Simulation summary

Calculations on FeRuGa₆ in No. 31 with B3LYP yield a bulk modulus B of 102 GPa.

Calculations on In₂BiSbSe₄ in No. 10 with DFT-LDA yield a bulk modulus B of 49 GPa.

With DFT (PBEsol), we obtain for PdZnSb₂ in No. 164 a bulk modulus B of 86 GPa.

Calculations on SrCa₂Zn₂P₄ in No. 12 with MACE-MPA-0 (machine-learned potential) yield a bulk modulus B of 60 GPa.

Calculations on SrCu₂ in No. 227 with SevenNet-l3i5 (machine-learned potential) yield a bulk modulus B of 57 GPa.

With DFT (PBEsol), we obtain for Cd₂HgSeTe₂ in No. 44 a bulk modulus B of 44 GPa.

Calculations on NaBiF₄ in No. 141 with HSE12s yield a bulk modulus B of 65 GPa.

With PET-OMAD-S (machine-learned potential), we obtain for rhombohedral BaTiO₃ in No. 160 (at a pressure of 4 GPa) a bulk modulus B of 137 GPa. Measurements on BaTiO3 (rhombohedral perovskite, R3m) find a bulk modulus of 124 GPa (175 K, high-pressure neutron powder diffraction).

With r2SCAN meta-GGA, we obtain for Sc₂S₃ in No. 12 a bulk modulus B of 62 GPa.

With DFT (PBEsol), we obtain for Na₂ZnSnS₄ in No. 121 a bulk modulus B of 40 GPa.

With WC, we obtain for AgNiP in F-43m a bulk modulus B of 144 GPa.

Calculations on LaPt3P in P4mm with PET-MAD-S 1.6 (machine-learned potential) yield a bulk modulus B of 144 GPa.